Computed values

orthorhombic Y$_2$HfN in Immm, No. 71, with the lattice vectors of Sc$_2$HfN / PBEsol (remark: without LO-TO splitting) / highest optical phonon frequency at Γ: 567 1/cm
monoclinic VNi in P2$_1$/m, No. 11, +1.6% axial strain along [010] at fixed cross-section / HSE12s (remark: without LO-TO splitting) / highest optical phonon frequency at Γ: 288 1/cm
cubic TiRh$_4$Pt in F$\bar{4}$3m, No. 216 / SevenNet-l3i5 (machine-learned potential) (remark: without LO-TO splitting) / highest optical phonon frequency at Γ: 322 1/cm
tetragonal CuSc$_2$AsS$_2$ in I$\bar{4}$m2, No. 119 / PET-OMAD-S (machine-learned potential) (remark: without LO-TO splitting) / highest optical phonon frequency at Γ: 360 1/cm
trigonal Ca$_3$Ag$_2$Zn$_2$P$_4$ in P$\bar{3}$m1, No. 164 / PBEsol (remark: without LO-TO splitting) / highest optical phonon frequency at Γ: 311 1/cm
orthorhombic Nb$_6$Cu$_3$Ag in Amm2, No. 38, biaxial ε$_∥$ = -0.75%, (010) plane / r2SCAN (remark: without LO-TO splitting) / highest optical phonon frequency at Γ: 254 1/cm
cubic Ba$_3$PCl$_3$ in Pm$\bar{3}$m, No. 221 / PBEsol (remark: without LO-TO splitting) / highest optical phonon frequency at Γ: 162 1/cm
tetragonal Si$_4$CGe$_3$ in P$\bar{4}$m2, No. 115 / PET-OMat-S (machine-learned potential) (remark: without LO-TO splitting) / highest optical phonon frequency at Γ: 555 1/cm
inverse perovskite Sr$_3$SnO, biaxial ε$_∥$ = -1.2%, (001) plane / PBEsol (remark: without LO-TO splitting) / highest optical phonon frequency at Γ: 267 1/cm
monoclinic CsCdAs in C2/m, No. 12 / PBEsol (remark: without LO-TO splitting) / highest optical phonon frequency at Γ: 208 1/cm
Ba2CdTeO6 in R-3, +1.2% biaxial strain in the (0001) plane / r2SCAN (remark: without LO-TO splitting) / highest optical phonon frequency at Γ: 709 1/cm [observed: unstrained Ba2CdTeO6 (Fm-3m): highest zone-centre phonon 745 cm⁻¹ (powder, Raman)]
trigonal Cd$_2$ZnSe$_2$Te in P3m1, No. 156 / Stillinger-Weber (force field) (remark: without LO-TO splitting) / highest optical phonon frequency at Γ: 298 1/cm
orthorhombic CsCoS$_2$ in Immm, No. 71, -1.2% axial strain in the [001] direction / MACE-MPA-0 (machine-learned potential) (remark: doubtful: it relaxed to a cell whose proportions differ from the given one's by over 8%; without LO-TO splitting) / highest optical phonon frequency at Γ: 312 1/cm
Ag5In in P-62m / PBEsol (remark: without LO-TO splitting) / highest optical phonon frequency at Γ: 170 1/cm
rhombohedral H$_3$SBr in R3m, No. 160, +1.5% axial strain in the [1$\bar{1}$00] direction / HSE06+D3 (remark: without LO-TO splitting) / highest optical phonon frequency at Γ: 2249 1/cm
monoclinic Mg$_2$BeS$_3$ in Cc, No. 9 / PBEsol (remark: without LO-TO splitting) / highest optical phonon frequency at Γ: 519 1/cm